Simulation summary

[r2SCAN meta-GGA] tetragonal PtO: atomic volume = 12.9 A^3/atom [measured: volume 12.34 Å³/atom (diffraction)]
[r2SCAN+rVV10] tetragonal CdTe in P4/nmm: atomic volume = 31.1 A^3/atom [measured: CdTe (F-43m): volume 34.01 Å³/atom (diffraction)]
[HSE06+D3] hexagonal ZnS: atomic volume = 19.2 A^3/atom [measured: volume 19.81 Å³/atom (diffraction)]
[r2SCAN meta-GGA] hexagonal W2RuN in P6_3/mmc: atomic volume = 12.5 A^3/atom
[r2SCAN meta-GGA] TiO(CO3) in P212121: atomic volume = 14.0 A^3/atom
[r2SCAN+rVV10] tetragonal Pt4Ga3I in P4/mmm: atomic volume = 20.1 A^3/atom
[r2SCAN+rVV10] hexagonal RaPt2 in P6/mmm: atomic volume = 26.6 A^3/atom
[r2SCAN meta-GGA] CdPdIn2Te4 in I-42m: atomic volume = 33.7 A^3/atom
[r2SCAN+rVV10] orthorhombic LaRu2Si in Pnma: atomic volume = 17.5 A^3/atom
[HSE06+D3] rhombohedral Mg2AsCl in R-3m: atomic volume = 24.8 A^3/atom
[r2SCAN meta-GGA] cubic CaTe in F-43m: atomic volume = 44.4 A^3/atom [measured: CaTe (Fm-3m): volume 31.93 Å³/atom (diffraction)]
[r2SCAN meta-GGA] tetragonal ordered Hg0.625Cd0.125Zn0.25S in P-42m: atomic volume = 24.1 A^3/atom
[r2SCAN meta-GGA] Mn2Co2RhSb2 in P-4m2: atomic volume = 15.8 A^3/atom
[vdW-DF-cx] orthorhombic BiSbSeS2 in Pnma: atomic volume = 25.2 A^3/atom
[HSE06 hybrid DFT] AlTaO4 in P-421m: atomic volume = 10.3 A^3/atom [measured: AlTaO4 (C2/m): volume 11.73 Å³/atom (diffraction)]
[r2SCAN meta-GGA] hexagonal Zr7O2N6 in P6_3/mmc: atomic volume = 12.2 A^3/atom
[r2SCAN meta-GGA] thiospinel Ni2CoS4 in Fd-3m: atomic volume = 15.3 A^3/atom
[r2SCAN meta-GGA] monoclinic Cu2Mg7Ti9N18 in C2/m: atomic volume = 9.7 A^3/atom
[r2SCAN meta-GGA] monoclinic PbSn3Mo4O16 in Pm: atomic volume = 17.6 A^3/atom
[HSE06 hybrid DFT] rhombohedral (NH4)6Rb3Mg7Ru2F27 in R-3: atomic volume = 9.0 A^3/atom
[r2SCAN+rVV10] Al3AsS3 in Pmm2: atomic volume = 22.1 A^3/atom
[HSE06 hybrid DFT] monoclinic TlGaTe2 in C2: atomic volume = 35.0 A^3/atom [measured: TlGaTe2 (I4/mcm): volume 30.48 Å³/atom (diffraction)]
[r2SCAN meta-GGA] orthorhombic ScMnB4 in Cmmm: atomic volume = 8.8 A^3/atom
[r2SCAN meta-GGA] orthorhombic Nb2Mo2O11 in Pmn2_1: atomic volume = 14.1 A^3/atom
[r2SCAN meta-GGA] orthorhombic Ni2Pd4GaSi5 in Pmn2_1: atomic volume = 14.0 A^3/atom
[optB86b-vdW] orthorhombic TlIn4O5(OH)Cl4 in Cmc2_1: atomic volume = 17.9 A^3/atom
[r2SCAN+rVV10] orthorhombic ordered Cs2Mg0.5Cd2.5Te4 in I222: atomic volume = 37.8 A^3/atom
[HSE06 hybrid DFT] CdBe2Se3 in Cmc21: atomic volume = 20.2 A^3/atom
[r2SCAN+rVV10] hexagonal SiP2O7 in P6_3/m: atomic volume = 11.4 A^3/atom [measured: SiP2O7 (P21/c): volume 11.01 Å³/atom (diffraction)]
[r2SCAN+D4] monoclinic Au5Bi2Sb4 in C2/c: atomic volume = 25.1 A^3/atom
[r2SCAN meta-GGA] monoclinic RaPdSi in P2_1/c: atomic volume = 27.4 A^3/atom
[r2SCAN meta-GGA] hexagonal LaMgGa in P-62m: atomic volume = 25.6 A^3/atom [measured: volume 25.56 Å³/atom (diffraction)]